Simulation summary

titanium orthosilicate (TiSiO4) (space group Pmc21) / GGA-PBEsol (remark: doubtful) / mean electron mass 2.20 electron masses
Ge2P2Te (space group P-3m1), nanosheet, 1 layer / PBE+D3(BJ) / density of states within about 0.2 eV of the Fermi level 0.370 states/eV per atom
trigonal tellurium (space group P3121) / revTPSS (remark: doubtful: so small a gap may close between the k-points) / calculated band gap 0.09 eV [experiment: band gap = 0.33 eV (298 K)]
half-Heusler NbRuSb (space group F-43m), (110) surface, 10.9 Å film / SCAN / work function 4.20 eV
L10 PtFe (space group P4/mmm), (110) surface, 5.7 Å film / AM05 (remark: doubtful: it includes the strain energy of another functional's geometry) / surface energy 2.71 J/m²
ordered W0.5Mo0.5S0.75Te1.25 (space group Pm), neutral Te antisite on the W site (next to 6 Te), 24-atom cell, from the pure elements / rev-vdW-DF2 / defect formation energy 2.93 eV
TlInAl2Br8 (space group P-1), nanosheet, 1 layer / rev-vdW-DF2 / mean electron mass 0.58 electron masses
CuZnAl4 (space group I422), Ag substituting for Cu, 1 in 4 / GGA-PBEsol / density of states within about 0.4 eV of the Fermi level 0.273 states/eV per atom
SrFe2P4O14 (space group P-1), Fe-site Ge (site 2 of 2), 1 in 4 / GGA-PBE (remark: not the ground state) / lattice constant a 4.879 Å / lattice constant b 7.056 Å / lattice constant c 8.194 Å / mean distance from the doped site to its 6 nearest neighbours 1.908 Å / change in volume per atom 0.126 %
ordered Zr0.5Ti0.5Si2 (space group Amm2) / optB88-vdW / density of states within about 0.4 eV of the Fermi level 0.268 states/eV per atom
InCrFe2O4Cl4, nanosheet / RPBE (remark: not the ground state) / density of states within about 0.4 eV of the Fermi level 0.385 states/eV per atom / spin polarisation near the Fermi level -25.43 % / largest spin moment on one atom 3.914 μB
iron disulphide (FeS2), (001)-oriented film, about 8 Å thick, with Te for the outermost S / DFT-LDA / mean distance to the nearest neighbour 2.184 Å
NiCu2 (space group C2/m) / MACE-MPA-0 (machine-learned potential) / volume 11.6 Å³ per atom
rock-salt HfN (space group Fm-3m), (001) surface, 9.0 Å film / MACE-MPA-0 (machine-learned potential) / surface energy 1.36 J/m²
rock salt tantalum monocarbide (space group Fm-3m) / WC (remark: doubtful: it includes the strain energy of another functional's geometry) / energy of formation -0.67 eV per atom [experiment: formation enthalpy = -144.1 kJ/mol (compiled thermochemical value)]
Si (space group Ia-3), (001) surface, 13.3 Å film, hydrogen-capped / PBE+rVV10L / ionization potential 4.27 eV